OFR2 run on YScC3N6 (Cm) finished: formation energy per atom = -0.84 eV atom⁻¹
MACE-MPA-0 (machine-learned potential) run on Mn4Ni5PdCu2 (I4mm) finished: shear modulus (VRH average) = 53.68 GPa, E_VRH = 144.1 GPa, highest zone-center phonon frequency of the computed cell = 256.3 1/cm, Mn2Pd3Cu–Mn2Ni3Cu mixing energy (P4/mmm endmembers as reference) = 22.98 meV atom⁻¹, Poisson's ratio (Hill) = 0.343, longitudinal acoustic velocity (polycrystalline average) = 5.235 km/s
DFT-PBEsol run on Na2RhF6 (P-31m), neutral Na self-interstitial, supercell of 27 atoms finished: DOS near E_F (about ±0.4 eV) = 0.590 states/eV per atom, near-E_F spin polarization = -40.23 %, total spin magnetic moment of the cell = 2 μB, largest single-site spin moment (m_max) = 0.363 μB
DFT-r2SCAN run on In2AsSb (I-42d), (110) surface, 8.9 Å film finished: calculated E_gap = 1.09 eV; vs lab value: InAs0.50Sb0.50 (alloy, zinc blende, F-43m): band gap 0.11 eV (film, 5 K, magneto-infrared transmission)
DFT (LDA) run on chromium aluminum carbide (R-3m), (11-20) surface, film thickness 4.2 Å (remark: doubtful: it includes the strain energy of another functional's geometry) finished: surface energy γ = 3.33 J/m²
DFT-PBEsol run on CuCoS2 (P21/m) finished: formation energy per atom = -0.37 eV atom⁻¹
HSE12s run on Ni2AgSn4 (R-3m), (0001) surface, film thickness 8.8 Å (remark: doubtful: it includes the strain energy of another functional's geometry) finished: surface energy γ = 0.94 J/m²
r²SCAN-L run on Sc4PdZnAl2 (R-3m), neutral Sc antisite on the Zn site, relative to the pure elements, supercell of 32 atoms (remark: doubtful: it includes the strain energy of another functional's geometry) finished: ΔE_f = 1.13 eV
DFT-HSE06 run on Sc2ZnGa (P4/mmm), Pb incorporated on the Ga sublattice, 1 in every 8 substituted finished: DOS near E_F (about ±0.4 eV) = 0.439 states/eV per atom
r²SCAN+D3(BJ) run on Mo4AlS8 (I-4m2), (001) surface, 9.7 Å film finished: largest single-site spin moment (m_max) = 0.224 μB
optB88-vdW run on Sr2MgPd4Sb3 (P-4m2) finished: DOS near E_F (about ±0.4 eV) = 0.444 states/eV per atom
PBEsol+D3(BJ) run on SrMg6Ga2 (P4/mmm) finished: DOS near E_F (about ±0.4 eV) = 0.406 states/eV per atom
DFT-HSE06 run on KFeCr2O8 (C2/m), neutral Fe antisite on the Cr site, supercell of 36 atoms (remark: not the ground state) finished: calculated max. energy gap near E_F = 2.633 eV, calculated energy gap between occupied and unoccupied states = 2.633 eV, total spin magnetic moment of the cell = 17 μB, largest single-site spin moment (m_max) = 4.140 μB
HSE12s run on Ti5V3O16 (P1) (remark: doubtful: it includes the strain energy of another functional's geometry) finished: TiO2–VO2 mixing energy (Pbca endmembers as reference) = 6.728 meV atom⁻¹
DFT-r2SCAN run on BaRh2GeP (I4mm), (100) surface, film thickness 4.0 Å finished: surface energy γ = 1.22 J/m²
SevenNet-l3i5 (machine-learned potential) run on MoAlN2 (P3m1), (11-20) surface, film thickness 4.5 Å finished: surface energy γ = 1.23 J/m²
DFT-HSE06 run on La6In2GaGe (F222) finished: DOS near E_F (about ±0.4 eV) = 0.620 states/eV per atom
PBEsol+SOC run on ZnSnSb2 (I-42d), Mn substituting for Sn, 25% Mn (remark: doubtful: the moment doesn't fit the electron count, so bands are partly filled on this k-mesh) finished: total spin magnetic moment of the cell = 3.618 μB, largest single-site spin moment (m_max) = 3.739 μB, largest single-atom μ_orb (magnitude) = 0.032 μB
r²SCAN+rVV10 run on KCr3O8 (P-1), neutral O interstitial, 36-atom cell finished: calculated max. energy gap near E_F = 1.056 eV, calculated energy gap between occupied and unoccupied states = 1.056 eV
r²SCAN+D3(BJ)-ATM run on Ti2Nb3N5 (C2/m), (001) surface, 19.4 Å film finished: WF = 3.16 eV
DFT-PBEsol run on TaMn2Si (Fm-3m), Zn incorporated on the Si sublattice, 1 in every 8 substituted finished: DOS near E_F (about ±0.4 eV) = 0.824 states/eV per atom, near-E_F spin polarization = -51.42 %, total spin magnetic moment of the cell = 9.681 μB, largest single-site spin moment (m_max) = 0.730 μB
DFT-HSE06 run on Ti2Nb5Mo (I4/mmm), (100) surface, film thickness 6.8 Å finished: DOS near E_F (about ±0.2 eV) = 0.847 states/eV per atom
DFT-HSE06 run on MgRhZn (I4/mmm), (001) surface, film thickness 20.4 Å (remark: doubtful) finished: DOS near E_F (about ±0.2 eV) = 0.319 states/eV per atom
DFT-HSE06 run on Au3In5Sb (Imm2), (010) surface, 20.9 Å film finished: DOS near E_F (about ±0.2 eV) = 0.309 states/eV per atom
DFT-r2SCAN run on MnPdNi3 (C2) finished: DOS near E_F (about ±0.4 eV) = 0.762 states/eV per atom, near-E_F spin polarization = -60.37 %, largest single-site spin moment (m_max) = 3.776 μB
HSEsol run on nickel dioxide, Cl incorporated on the O sublattice in a sheet, 1 in every 24 substituted finished: total spin magnetic moment of the cell = 1 μB
HISS run on Fe5Ir (Cmmm), (100) surface, film thickness 8.1 Å finished: DOS near E_F (about ±0.2 eV) = 0.201 states/eV per atom, near-E_F spin polarization = 0.75 %, largest single-site spin moment (m_max) = 3.290 μB
mBEEF run on RbAuS2 (Cmcm), (100) surface, film thickness 14.2 Å (remark: doubtful: it includes the strain energy of another functional's geometry) finished: surface energy γ = 0.20 J/m²
BEEF-vdW run on BaYCo2O5 (P4/mmm) finished: DOS near E_F (about ±0.4 eV) = 0.757 states/eV per atom, near-E_F spin polarization = -48.95 %, largest single-site spin moment (m_max) = 1.917 μB
DFT-PBEsol run on magnesium cyanamide (R-3m), Mn incorporated on the Mg sublattice, 1 in every 8 substituted finished: total spin magnetic moment of the cell = 5 μB, largest single-site spin moment (m_max) = 4.197 μB
DFT-HSE06 run on TiVO4 (P21/m), (010) surface, 5.5 Å film finished: mean nearest-neighbor separation = 1.776 Å, film thickness measured between the outermost atomic centers = 4.927 Å, shortest interatomic distance = 1.747 Å
DFT-PBEsol run on Hf3C2 (R-3m), (11-20) surface, film thickness 4.9 Å finished: surface energy γ = 3.08 J/m²